Computed values

1. zinc sulfide (P6₃/mmc): PET-MAD-S 1.6 (machine-learned potential) volume 16 Å³ per atom [measured: ZnS (16-layer polytype, P63mc): volume 19.78 Å³/atom (diffraction)]